Calculated properties

Cs$_2$RbH$_3$ (P$\bar{3}$m1, no. 164) by DFT (r2SCAN) -> volume 31 Å³ per atom
Be$_{12}$GeB$_6$ (P1, no. 1) by DFT (r2SCAN) -> volume 8 Å³ per atom
TaV$_5$C$_3$ (C2/m, no. 12) by DFT (r2SCAN) -> volume 12 Å³ per atom
half-Heusler HfNiSi by DFT (r2SCAN) -> volume 16 Å³ per atom
Ti$_2$N (R$\bar{3}$m, no. 166) by r2SCAN+D3 -> volume 12 Å³ per atom [measured: Ti2N (I41/amd): volume 12.58 Å³/atom (diffraction)]
ScSbO$_4$ (I$\bar{4}$m2, no. 119) by DFT (r2SCAN) -> volume 13 Å³ per atom
Sr$_2$Bi$_2$O$_5$ (P2$_1$/m, no. 11) by DFT (r2SCAN) -> volume 19 Å³ per atom
V$_2$O$_3$(SeO$_3$)$_2$ (P2$_1$/c, no. 14) by DFT (r2SCAN) -> volume 13 Å³ per atom [measured: volume 13.23 Å³/atom (293 K, diffraction)]